Computed values

HSE06@PBE predicts that a neutral missing Si atom (V_Si) in chalcopyrite magnesium silicon nitride (32-atom cell) has a calculated largest gap near EF of 1.787 eV, a calculated energy separation between the highest filled and lowest empty states of 1.506 eV, a net magnetic moment of the simulation cell (spin only) of 4 μB and a highest spin moment of any atom of 0.278 μB. When undoped MgSiN2 (wurtzite-type superstructure, orthorhombic, Pna21) is measured, the band gap is 5.6 eV (powder, X-ray absorption and emission spectroscopy). DFT-PBEsol gives a (101̄1)-oriented rhombohedral aluminium carbide surface (14.4 Å film) (remark: doubtful: it includes the strain energy of another functional's geometry) a specific surface energy of 1.74 J/m². DFT-r2SCAN predicts that Mg6ZnCdS8 [P-1] has an excess enthalpy over a mechanical mixture of C2/m Mg₃ZnS₄ and C2/m Mg₃CdS₄ of 4.244 meV per atom. DFT (LDA) gives GeBiSbTe₄ [R3m] a c44 of 39.01 GPa and a Poisson's ratio (Hill) of 0.233.